Compound  Symmetry  System  Functional  Remark  Result  expt.
Rh₂CoAl₄  P4/mmm  -  PBEsol  -  density of states within about 0.2 eV of the Fermi level 0.477 states/eV per atom; shear modulus (Hill average) 69.61 GPa; Young's modulus (Hill average) 183.4 GPa; elastic constant C11 286.1 GPa; elastic constant C12 87.59 GPa; elastic constant C13 124.0 GPa  -
full-Heusler ZrCo₂Ga  Fm3̄m  -  r2SCAN  -  density of states within about 0.2 eV of the Fermi level 0.359 states/eV per atom; mean Fermi velocity 3.999 10⁵ m/s; spin polarisation near the Fermi level 78.51 %; largest spin moment on one atom 0.775 μB  -
MnAu₅  Pmmn  -2.4% biaxial strain parallel to (100)  r2SCAN  -  net moment 0.8 μB per atom  -
Pd₈SeS  P4̄  +0.8% [100] uniaxial strain  PBEsol  -  volume 15 Å³ per atom  -
MnRu₂As  P4/mmm  moments aligned in the same direction  HISS  -  density of states within about 0.4 eV of the Fermi level 0.439 states/eV per atom; spin polarisation near the Fermi level 58.49 %; largest spin moment on one atom 4.074 μB  -
Ir₂CuAl  P4/mmm  -  PET-OMat-S (machine-learned potential)  without LO-TO splitting  top optical phonon 308 cm⁻¹  -
C₁₂H₁₂N₂Te₂  P1̄  ε = +3% along [001], all other strain components zero  r²SCAN+D3(BJ)  doubtful  hole mass (harmonic mean over directions) 1.434 m_e  -
Mn₂S₃  R3̄c  -  MGGAC  -  net moment 0.0 μB per atom  -
K6Na6BiP3  Cm  -  PET-MAD-S 1.6 (machine-learned potential)  -  lowest optical phonon at the zone centre (negative if imaginary) 52.44 cm⁻¹  -
Lu₂YAlO₆  R3̄  -  MS2  -  mean electron mass 0.44 electron masses  -
CuSiO₃  Pmma  -2.4% biaxial strain parallel to (001)  r²SCAN+D3(BJ)  not the ground state  lattice constant a 8.404 Å; lattice constant b 2.764 Å; lattice constant c 4.740 Å; density 4.211 g/cm³; mean distance to the nearest neighbour 1.680 Å; shortest distance from Si to its first shell of neighbours 1.615 Å  CuSiO3 (orthorhombic, CuGeO3 type, Pmma): a = 8.774, b = 2.833, c = 4.636 Å (powder, standard setting, X-ray diffraction, on the paper's own axes)
HfMgTi2Sb2  I4mm  on the lattice of HfMgTi2Bi2  revTPSS  -  calculated band gap 0.0 eV  -